{"compound": "Sc2CS", "space_group": "P3m1, No. 156", "method": "PET-OMat-S (machine-learned potential)", "GH [GPa]": 23.57, "aggregate Young's modulus Y (VRH) [GPa]": 64.37, "elastic tensor component C11 [GPa]": 111.1, "elastic tensor component C12 [GPa]": 62.92, "elastic tensor component C13 [GPa]": 62.36, "elastic tensor component C33 [GPa]": 121.0}
{"compound": "cubic strontium titanate", "experiment": "shear modulus = 116.78 GPa (perovskite, 298 K, Hill average of single-crystal elastic constants, ultrasonic pulse), Young's modulus = 285 GPa, C11 = 316 GPa (cubic perovskite), C12 = 102 GPa (single crystal), C44 = 123 GPa (cubic, single crystal)", "method": "PBEsol", "GH [GPa]": 117.4, "aggregate Young's modulus Y (VRH) [GPa]": 290.6, "elastic tensor component C11 [GPa]": 348.5, "elastic tensor component C12 [GPa]": 103.1, "elastic tensor component C44 [GPa]": 114.0}
{"compound": "rutile hafnium oxide", "space_group": "P42/mnm, No. 136", "experiment": "HfO2 (P21/c): shear modulus = 109.2 GPa (powder, sonic resonance at room temperature); HfO2 (phase not stated): Young's modulus = 220 GPa", "method": "LDA", "GH [GPa]": 107.6, "aggregate Young's modulus Y (VRH) [GPa]": 281.3, "elastic tensor component C11 [GPa]": 294.9, "elastic tensor component C12 [GPa]": 220.4, "elastic tensor component C13 [GPa]": 169.9}
{"compound": "CoFe", "space_group": "Pm-3m", "method": "SevenNet-l3i5 (machine-learned potential)", "GH [GPa]": 35.95, "aggregate Young's modulus Y (VRH) [GPa]": 91.59, "elastic tensor component C11 [GPa]": 75.93, "elastic tensor component C12 [GPa]": 63.25, "elastic tensor component C44 [GPa]": 91.68, "VRH Poisson's ratio": 0.274}
{"compound": "AlB2-type tantalum diboride", "space_group": "P6/mmm, No. 191", "experiment": "shear modulus = 228 GPa (powder), Young's modulus = 551 GPa (powder)", "method": "PET-OMat-S (machine-learned potential)", "GH [GPa]": 200.4, "aggregate Young's modulus Y (VRH) [GPa]": 489.3, "elastic tensor component C11 [GPa]": 593.9, "elastic tensor component C12 [GPa]": 134.1, "elastic tensor component C13 [GPa]": 197.3, "elastic tensor component C33 [GPa]": 406.7}
{"compound": "Pd3Au3Sn2", "space_group": "P-6m2, No. 187", "method": "MACE-MPA-0 (machine-learned potential)", "GH [GPa]": 18.55, "aggregate Young's modulus Y (VRH) [GPa]": 52.87, "elastic tensor component C11 [GPa]": 144.5, "elastic tensor component C12 [GPa]": 104.3, "elastic tensor component C13 [GPa]": 101.2, "elastic tensor component C33 [GPa]": 150.4}
{"compound": "Ga3SbAs2", "space_group": "P3m1", "method": "SevenNet-0 (machine-learned potential)", "GH [GPa]": 18.69, "aggregate Young's modulus Y (VRH) [GPa]": 49.50, "elastic tensor component C11 [GPa]": 75.85, "elastic tensor component C12 [GPa]": 34.11, "elastic tensor component C13 [GPa]": 30.78, "elastic tensor component C33 [GPa]": 78.49}
{"compound": "ordered Rb0.5Li0.5Au", "space_group": "P4/mmm, No. 123", "method": "PET-MAD-S 1.6 (machine-learned potential)", "GH [GPa]": 12.00, "aggregate Young's modulus Y (VRH) [GPa]": 31.61, "elastic tensor component C11 [GPa]": 30.99, "elastic tensor component C12 [GPa]": 22.94, "elastic tensor component C13 [GPa]": 21.33, "elastic tensor component C33 [GPa]": 87.22}
{"compound": "Mg3Zn2O5", "space_group": "R-3m", "method": "rigid-ion Morse (force field)", "GH [GPa]": 105.4, "aggregate Young's modulus Y (VRH) [GPa]": 263.9, "elastic tensor component C11 [GPa]": 320.5, "elastic tensor component C12 [GPa]": 107.7, "elastic tensor component C13 [GPa]": 101.9, "elastic tensor component C33 [GPa]": 326.5}
{"compound": "Li4VH4", "space_group": "I4/m, No. 87", "method": "PET-OMat-S (machine-learned potential)", "remark": "not the ground state; doubtful: it relaxed to a cell whose proportions differ from the given one's by over 8%", "GH [GPa]": 15.75, "aggregate Young's modulus Y (VRH) [GPa]": 41.45, "elastic tensor component C11 [GPa]": 46.29, "elastic tensor component C12 [GPa]": 31.30, "elastic tensor component C13 [GPa]": 31.16, "elastic tensor component C33 [GPa]": 61.44}
{"compound": "In2GaN3", "space_group": "P3m1", "method": "PBEsol", "GH [GPa]": 62.72, "aggregate Young's modulus Y (VRH) [GPa]": 164.7, "elastic tensor component C11 [GPa]": 230.7, "elastic tensor component C12 [GPa]": 105.8, "elastic tensor component C13 [GPa]": 92.86, "elastic tensor component C33 [GPa]": 278.6}
{"compound": "Mg2GePBr3", "space_group": "P4/mmm, No. 123", "method": "PET-OMAD-S (machine-learned potential)", "GH [GPa]": 28.60, "aggregate Young's modulus Y (VRH) [GPa]": 72.14, "elastic tensor component C11 [GPa]": 107.9, "elastic tensor component C12 [GPa]": 24.29, "elastic tensor component C13 [GPa]": 21.34, "elastic tensor component C33 [GPa]": 103.7}
{"compound": "Cd4SSeTe2", "space_group": "C2/m", "method": "SevenNet-0 (machine-learned potential)", "GH [GPa]": 16.37, "aggregate Young's modulus Y (VRH) [GPa]": 44.60}
{"compound": "t-zirconia", "experiment": "Young's modulus = 205 GPa (298 K, partially stabilised with 3 mol% Y2O3); ZrO2 (monoclinic, P21/c): shear modulus = 96.5 GPa", "method": "PBEsol", "GH [GPa]": 76.92, "aggregate Young's modulus Y (VRH) [GPa]": 203.4, "elastic tensor component C11 [GPa]": 372.6, "elastic tensor component C12 [GPa]": 223.3, "elastic tensor component C13 [GPa]": 65.42}
{"compound": "LiAgF2", "space_group": "R-3m, No. 166", "method": "SevenNet-0 (machine-learned potential)", "GH [GPa]": 10.39, "aggregate Young's modulus Y (VRH) [GPa]": 29.01, "elastic tensor component C11 [GPa]": 63.39, "elastic tensor component C12 [GPa]": 22.48, "elastic tensor component C13 [GPa]": 26.68, "elastic tensor component C33 [GPa]": 183.8}
{"compound": "B2 ScMg", "method": "PET-OMat-S (machine-learned potential)", "GH [GPa]": 23.34, "aggregate Young's modulus Y (VRH) [GPa]": 60.05, "elastic tensor component C11 [GPa]": 56.20, "elastic tensor component C12 [GPa]": 42.24, "elastic tensor component C44 [GPa]": 49.15, "VRH Poisson's ratio": 0.287}
{"compound": "MgCoO2", "space_group": "P3m1, No. 156", "method": "rigid-ion Morse (force field)", "GH [GPa]": 31.42, "aggregate Young's modulus Y (VRH) [GPa]": 86.53, "elastic tensor component C11 [GPa]": 170.6, "elastic tensor component C12 [GPa]": 111.3, "elastic tensor component C13 [GPa]": 98.67, "elastic tensor component C33 [GPa]": 124.0}
{"compound": "NbMo", "space_group": "Pm-3m, No. 221", "method": "MACE-MPA-0 (machine-learned potential)", "GH [GPa]": 70.81, "aggregate Young's modulus Y (VRH) [GPa]": 194.4, "elastic tensor component C11 [GPa]": 470.3, "elastic tensor component C12 [GPa]": 146.2, "elastic tensor component C44 [GPa]": 37.58, "VRH Poisson's ratio": 0.373}
{"compound": "rock-salt lead telluride", "space_group": "Fm-3m, No. 225", "experiment": "shear modulus = 22 GPa (cubic, 293 K, polycrystal average from single-crystal data), Young's modulus = 54.1 GPa (300 K, from measured sound speeds, ultrasonic pulse-echo), Poisson's ratio = 0.26, longitudinal speed of sound = 2910 m/s (rock-salt, ultrasonic), transverse speed of sound = 1600 m/s, or 1.6 km/s (NaCl type), Debye temperature = 168 K (rocksalt, single crystal, calorimetric, thermal relaxation calorimetry)", "method": "PET-OMAD-S (machine-learned potential)", "GH [GPa]": 19.85, "aggregate Young's modulus Y (VRH) [GPa]": 50.99, "VRH Poisson's ratio": 0.284, "longitudinal sound velocity vl (polycrystalline) [km/s]": 2.813, "isotropic aggregate VS [km/s]": 1.544, "Debye temperature from elastic constants [K]": 159.2}
{"compound": "RuCo", "space_group": "Cm", "method": "PET-OMat-S (machine-learned potential)", "GH [GPa]": 134.6, "aggregate Young's modulus Y (VRH) [GPa]": 327.7, "VRH Poisson's ratio": 0.217, "longitudinal sound velocity vl (polycrystalline) [km/s]": 5.867, "isotropic aggregate VS [km/s]": 3.525, "Debye temperature from elastic constants [K]": 503.3}
{"compound": "magnesium hafnate", "space_group": "Cm, No. 8", "method": "SevenNet-l3i5 (machine-learned potential)", "GH [GPa]": 56.96, "aggregate Young's modulus Y (VRH) [GPa]": 153.2, "VRH Poisson's ratio": 0.344, "longitudinal sound velocity vl (polycrystalline) [km/s]": 5.619, "isotropic aggregate VS [km/s]": 2.737, "Debye temperature from elastic constants [K]": 412.2}
{"compound": "SrSnTi2O6", "space_group": "Fm-3m, No. 225", "method": "SevenNet-0 (machine-learned potential)", "GH [GPa]": 88.82, "aggregate Young's modulus Y (VRH) [GPa]": 226.4, "elastic tensor component C11 [GPa]": 286.6, "elastic tensor component C12 [GPa]": 108.1, "elastic tensor component C44 [GPa]": 88.54, "VRH Poisson's ratio": 0.275}
{"compound": "BaAg2Pb", "space_group": "R-3m, No. 166", "method": "PET-OMat-S (machine-learned potential)", "GH [GPa]": 12.50, "aggregate Young's modulus Y (VRH) [GPa]": 33.02, "elastic tensor component C11 [GPa]": 61.41, "elastic tensor component C12 [GPa]": 32.95, "elastic tensor component C13 [GPa]": 17.38, "elastic tensor component C33 [GPa]": 35.75}
{"compound": "SnGe6SeTe6", "space_group": "Cm, No. 8", "method": "PET-OMat-S (machine-learned potential)", "GH [GPa]": 18.31, "aggregate Young's modulus Y (VRH) [GPa]": 45.67, "VRH Poisson's ratio": 0.247, "longitudinal sound velocity vl (polycrystalline) [km/s]": 3.062, "isotropic aggregate VS [km/s]": 1.774, "Debye temperature from elastic constants [K]": 191.8}